Calculations on tetragonal HfSiZr (P4/nmm) (on the lattice of HfTiSi) with GGA-PBEsol yield a density of states within about 0.2 eV of the Fermi level of 0.443 states/eV per atom.
With HSE06 hybrid DFT, we obtain for rhombohedral Cl<sub>6</sub>LaRb<sub>3</sub> (R-3) an energy of formation of -2.3 eV/atom.
With DFT-LDA, we obtain for trigonal GaO<sub>3</sub>Pb (P-31m) (remark: without LO-TO splitting) a top optical phonon of 658 cm-1.
Calculations on orthorhombic ordered AlP<sub>0.75</sub>As<sub>0.25</sub> (Amm2) (on the lattice of Ga4P3As) with PBE0 yield a calculated smallest direct gap of 2.816 eV.
With DFT-LDA, we obtain for monoclinic Pt<sub>2</sub>S<sub>6</sub>SeSn<sub>2</sub>Te (Cm) (remark: doubtful: it includes the strain energy of another functional's geometry) an energy of formation of -0.5 eV/atom.
With r2SCAN+SOC, we obtain for monoclinic AlLa<sub>2</sub>Zn<sub>3</sub> (Cm) a density of states within about 0.2 eV of the Fermi level of 0.630 states/eV per atom.
Calculations on trigonal AuBTi (P-3m1) with r2SCAN+rVV10 yield a volume of 13 Å³/atom.
With r2SCAN meta-GGA, we obtain for rhombohedral CoHfNiSi<sub>3</sub> (R3m) (at 8 GPa) a lowest optical phonon at the zone centre (negative if imaginary) of 121.3 cm⁻¹.
With HSE06 hybrid DFT, we obtain for hexagonal AlAuHf (P-6m2) a volume of 18 Å³/atom.
Calculations on tetragonal Cu<sub>4</sub>NiRu (P4/mmm) with r2SCAN meta-GGA yield a density of 9.816 g/cm³, a mean distance to the nearest neighbour of 2.500 Å, a lattice constant a of 2.522 Å, a lattice constant c of 11.01 Å and a mean distance from the Ru site to its 12 nearest neighbours of 2.614 Å.
Calculations on hexagonal CaSnZn (P6<sub>3</sub>mc) (at 1.5 GPa) with HSE06 hybrid DFT yield a volume of 23 Å³/atom. In the lab, CaSnZn (P63mc) at ambient pressure shows a volume of 23.86 Å³/atom (diffraction).
Calculations on CsCl-type KH (Pm-3m) (-1.2% biaxial strain in the (001) plane) with r2SCAN meta-GGA yield a lowest optical phonon at the zone centre (negative if imaginary) of 454.1 cm⁻¹, a mean electronic relative permittivity of 2.917, a long-wavelength refractive index (mean over directions) of 1.708 and a birefringence (extraordinary less ordinary index) of 0.004. In experiments on unstrained KH (Fm-3m), the refractive index is 1.453 (at 589 nm, 298 K).
Calculations on tetragonal Pd<sub>8</sub>Te (I4/mmm) (+2% uniaxial strain along [001]) with vdW-DF2 yield a density of states within about 0.2 eV of the Fermi level of 1.012 states/eV per atom.
Calculations on tetragonal Nb<sub>3</sub>Ta<sub>4</sub>Ti (P4/mmm) with DFT-LDA yield a density of states within about 0.2 eV of the Fermi level of 1.640 states/eV per atom.
Calculations on tetragonal CrPt<sub>4</sub> (I4/m) with LAK (remark: not the ground state) yield a calculated band gap of 0.0 eV.
Calculations on Ta3NbW4 (P4/mmm) with GGA-PBEsol yield an elastic constant C33 of 393.6 GPa, an elastic constant C44 of 71.60 GPa, a Poisson's ratio (Hill average) of 0.359, a longitudinal speed of sound in a polycrystal of 4.617 km/s, a transverse speed of sound in a polycrystal of 2.163 km/s and an elastic Debye temperature of 284.8 K.
With r2SCAN meta-GGA, we obtain for 4H-ZnS (P63mc) a calculated smallest direct gap of 2.741 eV. Experiment gives ZnS (P63mc) a band gap of 3.85 eV (4H).
With r2SCAN meta-GGA, we obtain for Sr2RhAl (R3m) a density of 3.812 g/cm³, a mean distance to the nearest neighbour of 2.884 Å, a lattice constant a of 4.269 Å, a lattice constant c of 25.27 Å and a mean distance from the Rh site to its 3 nearest neighbours of 2.465 Å.
Calculations on tetragonal Ti<sub>4</sub>Zn (I4/mmm) (+1.2% biaxial strain in the (100) plane) with HSE06 hybrid DFT (remark: without LO-TO splitting) yield a top optical phonon of 266 cm-1.
Calculations on tetragonal As<sub>4</sub>GeMg<sub>2</sub>Sn (I-4) with GLLB-SC yield a mean electron mass of 0.10 m_e.
Calculations on ZnTlAlSe3Te (P1) with PET-OMAD-S (machine-learned potential) yield a bulk modulus of 34 GPa.
Calculations on orthorhombic N<sub>2</sub>ScY (Pmmn) (+1.5% biaxial strain in the (001) plane, other dimensions held) with GGA-PBEsol yield a calculated band gap of 0.0 eV.
With HSE06 hybrid DFT, we obtain for tetragonal CdMgS<sub>4</sub>Zn<sub>2</sub> (P-42m) (-1% biaxial strain in the (001) plane) a strain normal to the (001) plane of 1.224 %.
Calculations on trigonal ordered In<sub>0.5</sub>Al<sub>0.5</sub>Sb (P3m1) (-2.25% biaxial strain in the (0001) plane) with HSE06 hybrid DFT yield a calculated smallest direct gap of 1.082 eV.
Calculations on rhombohedral F<sub>6</sub>LuRh (R-3) with SevenNet-0 (machine-learned potential) yield a lowest optical phonon at the zone centre (negative if imaginary) of 99.89 cm⁻¹.
Calculations on tetragonal ordered TiIn<sub>0.5</sub>Ga<sub>0.5</sub> (P4/mmm) with r2SCAN meta-GGA yield an energy of formation of -0.4 eV/atom.
Calculations on L-FMg<sub>2</sub>N with GGA-PBEsol yield a lowest optical phonon at the zone centre (negative if imaginary) of 110.9 cm⁻¹, a mean lattice thermal conductivity at 300 K of 15.13 W/(m K), a lattice thermal conductivity across the c axis at 300 K of 16.95 W/(m K) and a mean lattice thermal conductivity at 300 K with a single isotope of each element of 15.43 W/(m K).
Calculations on tetragonal Cu<sub>2</sub>Ga<sub>2</sub>La (I4/mmm) with r2SCAN meta-GGA yield a density of states within about 0.2 eV of the Fermi level of 0.548 states/eV per atom.
With r2SCAN meta-GGA, we obtain for tetragonal Ag<sub>2</sub>Zn (I4/mmm) a volume of 16 Å³/atom.
Calculations on tetragonal Bi<sub>2</sub>Se<sub>2</sub>Te (I4/mmm) with r2SCAN meta-GGA yield a lowest optical phonon at the zone centre (negative if imaginary) of -67.71 cm⁻¹.
With r2SCAN+rVV10, we obtain for tetragonal I<sub>4</sub>InNa (I-4) a volume of 45 Å³/atom. In the lab, I4InNa (P21/c) shows a volume of 42.34 Å³/atom (diffraction).
Calculations on LaLuPt2 (Amm2) with HSE06 hybrid DFT yield an energy of formation of -1.3 eV/atom.